PBE gives Ti₂LuScO₆ [P3̄m1, no. 164] (+0.8% (101̄0) biaxial strain) an average volume per atom of 12 Å3/atom. CHGNet 0.3.0 (machine-learned potential) gives Ge₂Sb₂Te₅ [Cm, no. 8] (+2% (001) biaxial strain) an average volume per atom of 32 Å3/atom. PBEsol gives Cu₂Ni₂Co [R3̄m, no. 166] an average volume per atom of 11 Å3/atom. MACE-MPA-0 (machine-learned potential) gives Mg₄GeSiO₈ [P3m1, no. 156] (-1.5% (0001) biaxial strain) an average volume per atom of 11 Å3/atom. revPBE predicts that GeSb₂Se₄ [I4̄m2, no. 119] has an average volume per atom of 28 Å3/atom. PET-OMAD-S+D3(BJ) (machine-learned potential) predicts that Ti₂SrBaO₆ [Pmm2, no. 25] has an average volume per atom of 12 Å3/atom. PBEsol predicts that SnMg₄SiO₈ [F4̄3m, no. 216] has an average volume per atom of 11 Å3/atom. LDA predicts that La2NiZnO6 [R-3] (+1.5% uniaxial strain along [0001]) has an average volume per atom of 11 Å3/atom. PBEsol gives gamma-P3N5 [Imm2] an average volume per atom of 9 Å3/atom. Experimentally, it has a volume of 9.25 Å³/atom (diffraction). SCAN predicts that α-Sn [Fd3̄m, no. 227] has an average volume per atom of 35 Å3/atom. When it is measured, the volume is 34.19 Å³/atom (diffraction). AM05 predicts that CdZnHg₃SeTe₄ [Cm, no. 8] (+2.4% (010) biaxial strain) has an average volume per atom of 34 Å3/atom. MACE-MPA-0 (machine-learned potential) predicts that PrB₆ [Pm3̄m, no. 221] (remark: not the ground state) has an average volume per atom of 10 Å3/atom. As measured, it has a volume of 10.00 Å³/atom (diffraction).